Experiment gives Rh (Fm-3m) a volume of 13.75 Å³/atom (diffraction). MEAM (force field) gives fcc Rh a volume of 13.7 Å³/atom. LDA gives Zr2Ti2BiSb in I4mm a volume of 19.9 Å³/atom. HSE06+D3(BJ) gives SnPt₂S₂Se₄ in C2/m a volume of 20.3 Å³/atom. LAK gives the potassium lithium beryllium telluride KLiBeTe₂ in P3m1 a volume of 27.9 Å³/atom. LAK gives the molybdenum carbide Mo₂C in P-31m a volume of 12.8 Å³/atom. HSE06 gives HfTaV₄ intermetallic in F-43m a volume of 15.3 Å³/atom. HSE06 gives Ba₄ClF₇ in Pm a volume of 21.1 Å³/atom. PET-OMat-S (machine-learned potential) predicts that Na2CuSbS4 in I-42m has a volume of 25.0 Å³/atom. TM gives the lithium tin oxide Li₂SnO₃ in Cmmm a volume of 10.4 Å³/atom. r²SCAN gives wurtsalt ZnZrN₂ (at 10 GPa) a volume of 11.7 Å³/atom. HSE06 predicts that Ca2Ti2SnSiO10 in C2 (+2.25% biaxial strain in the (010) plane) has a volume of 12.8 Å³/atom. GGA-PBEsol predicts that Cd2Hg2S3Se in Amm2 has a volume of 25.9 Å³/atom. Measurements on AlCl3 (C2/m) at ambient pressure find a volume of 22.09 Å³/atom (diffraction). HSE06+D3 predicts that AlCl3 in R-3 (at 3 GPa) has a volume of 20.3 Å³/atom. r²SCAN predicts that GaAl2B2N5 in Imm2 (at 4 GPa) has a volume of 8.5 Å³/atom. HSE06 predicts that YSbSe in I4/mmm has a volume of 25.2 Å³/atom. GGA-PBEsol gives V₃Ru intermetallic in Fm-3m a volume of 12.9 Å³/atom. GGA-PBEsol gives CsYIn2I4Br2 in P1 (+1% uniaxial strain along [001]) a volume of 44.5 Å³/atom. PET-OMat-S+D3(BJ) (machine-learned potential) gives Rb₄SeTe in R-3m a volume of 46.4 Å³/atom. SevenNet-0+D3(BJ) (machine-learned potential) predicts that CsKNaLuF₆ in I-4 has a volume of 17.3 Å³/atom. mBEEF predicts that Sc₂SSe₂ in Immm has a volume of 23.9 Å³/atom. PET-OMAD-S+D3(BJ) (machine-learned potential) predicts that Al4Se3S3 in Cm has a volume of 19.9 Å³/atom. Measurements on GaSe (P63/mmc) at ambient pressure find a volume of 24.13 Å³/atom (diffraction). r2SCAN+D4 gives β-GaSe (at 2 GPa) a volume of 23.4 Å³/atom. rVV10 gives the indium aluminum chloride InAlCl₆ in C2 a volume of 24.7 Å³/atom. HSE06 predicts that SnZn₃TeSe₃ in Pm has a volume of 26.9 Å³/atom. MACE-MPA-0 (machine-learned potential) gives ZrTiNi2Ge4 in P4mm (at 20 GPa) a volume of 13.8 Å³/atom. r²SCAN predicts that the lead tin zinc telluride PbSn₂ZnTe₄ in C2/m has a volume of 30.7 Å³/atom. GGA-PBEsol gives Fe₈CoNi₃ intermetallic in C2/m a volume of 11.1 Å³/atom. SOGGA11 predicts that the manganese rhenium gallium silicide Mn₃ReGa₄Si₄ in I4mm has a volume of 13.5 Å³/atom. PET-OMat-S (machine-learned potential) predicts that the lanthanum mercury hafnium arsenide LaHgHfAs₃ in P2₁/m has a volume of 23.6 Å³/atom. In experiments on Ca2P2O7 (P41), the volume is 12.27 Å³/atom (diffraction). PET-OMat-S (machine-learned potential) predicts that Ca₂P₂O₇ in C2/m has a volume of 13.5 Å³/atom. PET-MAD-S 1.6 (machine-learned potential) gives InAl₂As₂Sb in Imm2 a volume of 26.7 Å³/atom. Experimentally, BaCO3 (Pnma) has a volume of 15.22 Å³/atom (diffraction). BEEF-vdW gives BaCO3 in Imm2 a volume of 16.8 Å³/atom.